Computed values

SiO2 (I-42d), Pt atom occupying a Si lattice site, 1 in every 16 substituted / TASK / M_tot per cell 1.999 μ_B / highest spin magnetic moment among all atomic sites 1.028 μ_B
PtBi2 (P-3m1) / MN12-SX / density of states within about 0.4 eV of the Fermi energy 0.491 states/eV per atom
Ca3MnGa3Ge2 (10-10) surface (P-62m), 18.1 Å thick layer / MACE-MPA-0 (machine-learned potential) / surface energy σ 0.83 J m-2
YInSe2 (R3m), neutral antisite In on the Se sublattice (3-fold site), 28-atom simulation cell / DFT-r2SCAN / highest spin magnetic moment among all atomic sites 0.089 μ_B
Rh6CoPt2 (100) surface (C2/m), 21.6 Å thick layer / DFT-r2SCAN / density of states within about 0.2 eV of the Fermi energy 1.264 states/eV per atom / spin polarization near EF 1.97 % / highest spin magnetic moment among all atomic sites 2.349 μ_B
rock-salt GaTe, B atom occupying a Te lattice site, B doping level: 12.5% / r2SCAN-L / density of states within about 0.4 eV of the Fermi energy 0.283 states/eV per atom
Mg6GeO8 (Fm-3m) / MACE-MPA-0 (machine-learned potential) / V/N 10.2 Å³ per atom
La2Cr2CSi2 (I4/mmm) / DFT-r2SCAN / ΔEf -0.39 eV/atom
NiRh3Al8 (Pm-3m) / DFT-PBEsol / ΔEf -0.59 eV/atom
Na7PbLi8S8 (C2/m), dopants on nearby sites / PBEsol0 / calculated HOMO-LUMO gap 2.148 eV
MgGa2Te4 (I-4), Cd atom occupying a Mg lattice site, 1 in every 5 substituted / DFT-HSE06 / substitutional energy 0.80 eV
Cd2ZnS3 (10-10) surface (P63mc), 3.5 Å thick layer / DFT-r2SCAN / ionisation energy 5.90 eV
RuCo3 (P-3m1) / DFT-HSE06 (remark: doubtful: it includes the strain energy of another functional's geometry) / ΔEf 0.02 eV/atom
chalcopyrite CuBS2, Ag atom occupying a Cu lattice site, 1 in every 10 substituted / r2SCANh / calculated largest energy gap near the Fermi level 2.630 eV / calculated HOMO-LUMO gap 2.630 eV [experiment: CuBS2 (I-42d): optical gap 3.61 eV (at an unstated temperature, by diffuse reflectance, on a powder)]
Sr5Pt2Sn (I4/mcm) / SOGGA11 / density of states within about 0.4 eV of the Fermi energy 0.570 states/eV per atom
Hf4ZrC2N3 (I4mm) / DFT-PBEsol / ΔEf -1.55 eV/atom
ordered Mg2Sn1.5Ge1.5O8 (P3m1), neutral H interstitial defect, 26-atom simulation cell / DFT-HSE06 / calculated largest energy gap near the Fermi level 3.540 eV / calculated HOMO-LUMO gap 0.000 eV
BaTeS3 (001) surface (Pnma), 16.5 Å thick layer / HISS / calculated smallest direct gap 3.265 eV
ordered LiIn0.5Ga0.5Te2 (I-4), neutral antisite Ga on the Li sublattice (site 2 of 2), 40-site supercell, all Δμ = 0 relative to the elemental phases / DFT-r2SCAN / ΔEf 2.73 eV
Mg2SiO4 (I-42d), Se substituting for O, 1 in 24 / DFT-HSE06 / lattice parameter a 7.050 angstrom / cell length c 6.587 angstrom / avg. dopant–NN distance 2.224 angstrom / relative change in mean atomic volume 4.032 %
Ta6PdPt (Pm-3) / DFT-r2SCAN / V/N 17.3 Å³ per atom
ScCu2InO4 (C2/m), Sr atom occupying a Sc lattice site, 1 in every 4 substituted / DFT-HSE06 / calculated largest energy gap near the Fermi level 1.712 eV / calculated HOMO-LUMO gap 0.355 eV / M_tot per cell 1 μ_B / highest spin magnetic moment among all atomic sites 0.467 μ_B
Fe3InSn2 (Cmmm) / DFT-PBEsol (remark: not the ground state) / magnetization M 0.85 μB per atom
ordered IrGa0.75Al0.25 (P4/mmm) / DFT-r2SCAN / density of states within about 0.4 eV of the Fermi energy 0.291 states/eV per atom